Q: What does DFT-HSE06 give for the (11-20) surface of rhombohedral Mg2Pd4AuBi intermetallic [R-3m] (6.8-Å-thick slab)?
A: The work function Φ is 4.50 eV.

Task: estimate the DFT-HSE06 result for the (11-20) surface of InGaAlAs3 [P3m1] (4.1 Å film).
Answer: mean NN distance 2.430 angstrom, film thickness measured between the outermost atomic centers 2.838 angstrom and minimum interatomic distance 2.389 angstrom

Task: estimate the rVV10 result for trigonal YHBrI [P-3m1].
Answer: bulk modulus B_0 30 GPa

Task: estimate the DFT-r2SCAN result for a neutral vacant Cd site (VCd) (site 4 of 5) in trigonal Cd5HgSeTe5 [P3m1] (36 atoms/cell) (remark: doubtful).
Answer: total magnetization of the cell 0.431 Bohr magnetons and maximum local spin moment 0.036 Bohr magnetons

Task: estimate the DFT-PBEsol result for a neutral vacant Ga site (VGa) (site 4 of 5) in monoclinic Ga5N2P3 [Cm] (30 atoms/cell) (remark: doubtful: the moment doesn't fit the electron count, so bands are partly filled on this k-mesh).
Answer: calculated occupied-unoccupied gap 0.000 eV

Task: estimate the r²SCAN+rVV10 result for monoclinic Cd9Al2Zn13O24 (cadmium aluminum zinc oxide) [Cm] (near configuration) (remark: doubtful: the reference from which the result counts may be unsound).
Answer: pair interaction energy E_int (negative values indicate attraction) 0.860 eV

Task: estimate the DFT-HSE06 result for a neutral vacant B site (VB) (site 1 of 3) in hexagonal CrB2 (chromium boride) [P63/mmc] (boron-rich, 48 atoms/cell) (remark: doubtful: it includes the strain energy of another functional's geometry).
Answer: energy of formation 1.54 eV

Task: estimate the DFT-HSE06 result for a neutral N interstitial in AuCu14Zn [Amm2] (48-atom cell).
Answer: mean density of states in a window of roughly ±0.4 eV centred on E_F 0.216 states/eV per atom

Task: estimate the DFT-HSE06 result for the (10-10) surface of Ag2Cr2TiSe6 [P-31m] (16.3 Å film) (remark: doubtful: it includes the strain energy of another functional's geometry).
Answer: surface formation energy 0.58 J m-2

Task: estimate the DFT-r2SCAN result for the (10-10) surface of rhombohedral AuCrTe2 (gold chromium telluride) [R-3m] (3.4-Å-thick slab).
Answer: surface formation energy 0.51 J m-2

Task: estimate the r²SCAN+SOC result for tetragonal ordered Cs0.2Rb0.8Br [I4/mmm].
Answer: average electron effective mass 0.39 m_e

Q: What does HISS give for Ba2Sr3Ca [Amm2]?
A: The V/N is 59.6 Å3/atom.

Task: estimate the DFT-r2SCAN result for Ta substituting for Ca in CaIrB [C2/m] (1 in 12).
Answer: mean density of states in a window of roughly ±0.4 eV centred on E_F 0.304 states/eV per atom

Task: estimate the r²SCAN-L result for Al substituting for Si (next to 8 Mo and 2 Si) in tetragonal Mo5Si3 [I4/mcm] (1 in 18).
Answer: mean density of states in a window of roughly ±0.4 eV centred on E_F 0.645 states/eV per atom

Task: estimate the DFT-r2SCAN result for a neutral Cu-on-Ag antisite defect (CuAg) (site 3 of 3) in tetragonal Ag6Cu intermetallic [I4/mmm] (35 atoms/cell).
Answer: mean density of states in a window of roughly ±0.4 eV centred on E_F 0.265 states/eV per atom

Q: What does PET-OMAD-S (machine-learned potential) give for cubic Rh3Sn intermetallic [Pm-3m]?
A: The wavenumber of the lowest-lying optical phonon at the Brillouin zone centre (negative if imaginary) is 131.2 cm^-1.

Task: estimate the r²SCAN+D3(BJ) result for a two-dimensional structure of monoclinic ordered Sn0.8Ge0.2Se2 [C2/m] (2L).
Answer: ionization potential 6.20 eV

Q: What does DFT-HSE06 give for cubic CaGeO3 perovskite [Pm-3m]?
A: The V/N is 10.4 Å3/atom.
Experiment gives CaGeO3 (Pnma) a volume of 10.32 Å³/atom (diffraction).

Q: What does HISS give for the (1 1 0) surface of tetragonal Hf5Rh4Cu intermetallic [P4/mmm] (4.6-Å-thick slab)?
A: The calculated band gap is 0.00 eV.

Task: estimate the DFT-PBEsol result for a neutral Sb interstitial in In3Al3P4Sb2 [P1] (48-atom cell) (remark: doubtful).
Answer: total magnetization of the cell 0.228 Bohr magnetons and maximum local spin moment 0.035 Bohr magnetons

Task: estimate the rev-vdW-DF2 result for the (1 1 0) surface of tetragonal ZrTiPdIn intermetallic [P4mm] (10.6-Å-thick slab).
Answer: mean density of states in a window of roughly ±0.2 eV centred on E_F 0.977 states/eV per atom

Task: estimate the PET-OMat-S+D3(BJ) (machine-learned potential) result for the (11-20) surface of BaFeO6I [P312] (7.9 Å film) (remark: not the ground state).
Answer: surface formation energy 1.20 J m-2

Q: What does DFT-PBEsol give for the (1 0 0) surface of monoclinic Na3VBr6 (sodium vanadium bromide) [C2] (6.7-Å-thick slab) (remark: doubtful: the cells may differ in a second way, such as a distortion that only some of them made, so their differences needn't come from the stated change)?
A: The electron affinity is 5.05 eV.

Task: estimate the DFT-PBEsol result for the (11-20) surface of InAl3As3Sb [P3m1] (4.2 Å film).
Answer: surface formation energy 0.52 J m-2